We ran PET-OMat-S (machine-learned potential) on CdCrS2 in R3m and found that its volume per atom is 23.3 Å³/atom. We ran PBE+D3 on PbHgS2 in R3m and found that its E_form is -0.31 eV per atom. We ran PBEsol on DyTaO4 in P2/c (+2% biaxial strain in the (010) plane, other dimensions held) (remark: doubtful: the gap is so narrow that the bands may be crossed or inverted) and found that its calculated bandgap energy is 0.14 eV. When CuSbI4 in P2/m is calculated with PBEsol+D3, the volume per atom is 32.9 Å³/atom. When ordered In0.75Ga0.25N in P3m1 (+0.5% biaxial strain in the (0001) plane) is calculated with PBEsol, the lattice parameter a is 3.465 Å, the unit cell dimension c is 22.40 Å, the density is 6.704 g cm⁻³, the average nearest-neighbor distance is 2.076 Å, the minimum first-shell distance around Ga is 1.929 Å and the maximum distance from Ga to its first-shell neighbors is 2.074 Å. Experiment gives In0.5Al0.5P (zincblende random alloy, F-43m) a smallest direct gap of 2.6 eV (film, low-temperature optical absorption). We ran HSE03 on ordered In0.5Al0.5P in R3m (+1.2% uniaxial strain along [11-20]) and found that its calculated bandgap energy is 1.69 eV. When ZrTe5 in Cmcm is calculated with r²SCAN+rVV10, the volume per atom is 34.0 Å³/atom. We ran PBEsol on ordered GaP0.4As0.4Sb0.2 in Cm (-1.5% biaxial strain in the (001) plane) (remark: doubtful) and found that its electron effective mass is 0.06 m₀. When ordered AlAs0.8Sb0.2 in Cm is calculated with PBEsol, the density is 3.835 g cm⁻³, the average nearest-neighbor distance is 2.479 Å, the lattice parameter a is 13.54 Å, the b lattice parameter is 4.087 Å, the unit cell dimension c is 10.01 Å and the lattice angle β of the conventional cell is 119.5 degrees. When WGeSi in I4mm is calculated with PET-OMat-S (machine-learned potential), the elastic modulus C44 is 142.5 GPa, the ν_VRH is 0.205, the longitudinal sound velocity vl (polycrystalline) is 5.864 km/s, the speed of sound (shear waves, polycrystal) is 3.571 km/s and the Debye temperature from elastic wave velocities is 481.2 K. When Tl3AsSe2S in Cm (-1.6% uniaxial strain along [001]) is calculated with PBE (remark: doubtful), the ⟨ε∞⟩ is 9.666 and the zero-frequency electronic refractive index (directional average) is 3.109. We ran PBEsol on ScGaAl2N4 in P-42m (+0.8% biaxial strain in the (001) plane) and found that its out-of-plane strain ε⊥ for the (001) orientation is -1.019 %. We ran r²SCAN+rVV10 on ordered SrHf0.5Zr0.5O3 in P4/mmm (remark: doubtful: it includes the strain energy of another functional's geometry) and found that its E_form is -3.63 eV per atom. When NiPdGe2 in Pmn21 (-1.5% biaxial strain in the (001) plane) is calculated with SevenNet-l3i5 (machine-learned potential), the strain energy is 2.465 meV atom⁻¹ and the avg. in-plane stress (+ = tension) is -1.722 GPa. When ordered Ge0.5Si0.5C in R3m (on the lattice of SnSiC2) is calculated with PBEsol (remark: without LO-TO splitting), the maximum zone-center phonon frequency (no LO-TO splitting) is 651 cm-1. When CrPtTe4 in P2/m is calculated with LDA, the net magnetic moment μ is 0.45 μB per atom. We ran MACE-MPA-0 (machine-learned potential) on InLiO in P4/mmm (+0.5% biaxial strain in the (001) plane) (remark: without LO-TO splitting) and found that its maximum zone-center phonon frequency (no LO-TO splitting) is 361 cm-1. When Bi2SSeTe in R3m is calculated with optB88-vdW, the volume per atom is 31.1 Å³/atom. When Sr2VRuO6 in P-1 is calculated with PBE+U, the lattice parameter a is 5.551 Å, the b lattice parameter is 5.551 Å and the unit cell dimension c is 5.560 Å. We ran vdW-DF-cx on Hg6SSe5 in P3m1 and found that its volume per atom is 29.6 Å³/atom. We ran PBE on a sheet of Sb2Te3 (remark: without LO-TO splitting) and found that its maximum zone-center phonon frequency (no LO-TO splitting) is 170 cm-1. We ran PBE on Sr2TiSnO6 in Fm-3m and found that its E_form is -2.63 eV per atom. We ran r2SCAN on Ca2WTeO8 in I-4 and found that its density is 5.483 g cm⁻³, its average nearest-neighbor distance is 1.920 Å, its lattice parameter a is 5.263 Å, its unit cell dimension c is 11.36 Å and its average distance from the Ca site to its 8 nearest neighbors is 2.451 Å. We ran SevenNet-0 (machine-learned potential) on NiBi2 in C2/m (-0.8% biaxial strain in the (001) plane) and found that its volume per atom is 23.8 Å³/atom.